Ir5Au [P4/mmm]
functional: PET-OMat-S (machine-learned potential)
Voigt–Reuss–Hill shear modulus: 127.7 GPa
modulus of elasticity (Hill average): 331.5 GPa
elastic stiffness constant C11: 506.1 GPa
elastic stiffness constant C12: 155.7 GPa
elastic stiffness constant C13: 194.9 GPa
elastic stiffness constant C33: 374.3 GPa

Ti2Hf [P-62m]
functional: r2SCAN meta-GGA
calculated bandgap energy: 0.00 eV

SnPd2Mg [Fm-3m]
functional: DFT (PBEsol)
remark: without LO-TO splitting
ω_max(Γ): 248 1/cm

Cr3Sr2As2O2 [I-4m2], under an applied pressure of 4 GPa
functional: LDA+U
net magnetic moment μ: 0.35 μB/atom

Zr2VCN2 [Cm]
functional: PBEsol+DMFT
max. long-lived d moment (PM state): 0.370 Bohr magnetons
largest unscreened (instantaneous) d-shell local moment: 1.739 Bohr magnetons
m*/m_band: 1.205

MnTaBa2O6 [Fm-3m]
functional: r2SCAN meta-GGA
remark: not the ground state
net magnetic moment μ: 0.40 μB/atom

Cu2HgCl2Br2 [C2]
functional: r2SCAN meta-GGA
remark: doubtful: the gap is so narrow that the bands may be inverted
electron effective mass m*: 0.25 m_0

AlCuMg2Se4 [I-42m]
functional: DD-r²SCANH
calculated bandgap energy: 3.26 eV

In2PAs [R-3m]
functional: r2SCAN meta-GGA
remark: without LO-TO splitting
ω_max(Γ): 363 1/cm

YNaAs2O7 [C2], uniaxial [100] strain of +1%
functional: DSH
calculated Eg (direct): 8.204 eV

Ru3Nb2Ca [P4/mmm]
functional: DFT (PBEsol)
intrinsic resistivity at 300 K: 27.0 μΩ cm

GaLaY2N [P4/mmm]
functional: OFR2
density of states within about 0.2 eV of the Fermi energy: 0.391 states/eV per atom

PbCsI3 [I4/mcm]
functional: DD-r²SCANH
calculated bandgap energy: 2.73 eV

AuK5O2Se [P4/mmm]
functional: mBJ
electron effective mass m*: 1.16 m_0

Zr2As [P-62m]
functional: r2SCAN meta-GGA
average volume per atom: 19.9 A^3/atom

IrTaSi [F-43m], biaxially strained by -0.75% in the (001) plane
functional: WC
strain-induced change in total energy: 1.830 meV/atom
half-trace of the in-plane stress tensor (compression negative): -2.085 GPa

TiBaF6 [Fm-3m]
functional: r2SCAN meta-GGA
calculated bandgap energy: 5.54 eV

Zr3S4Te2 [P-3m1]
functional: r²SCAN+rVV10
average volume per atom: 25.5 A^3/atom

Pd2HfP2 [P-3m1]
functional: r2SCAN meta-GGA
formation enthalpy: -0.83 eV per atom

NiZnYGe2 [I-4m2]
functional: PET-OMat-S (machine-learned potential)
bulk modulus: 99 GPa

Al2Pd [Fm-3m], biaxially strained by +3.6% in the (001) plane
functional: DFT-LDA
average volume per atom: 17.1 A^3/atom

RuGa2 [I4/mmm]
functional: GAM
formation enthalpy: -0.66 eV per atom
lab value: RuGa2 (Fddd): formation enthalpy -123 kJ/mol (give or take 0.017, by direct synthesis calorimetry)

BeO2 [Pa-3], +2% biaxial strain in the (001) plane, other dimensions held
functional: r²SCAN+D3(BJ)-ATM
lowest optical-branch frequency at the BZ center (negative for an imaginary mode): 257.1 1/cm
direction-averaged optical dielectric constant: 3.512
static refractive index n(0) averaged over directions: 1.874

LiCuSe [F-43m]
functional: HSE06 hybrid DFT
calculated bandgap energy: 1.72 eV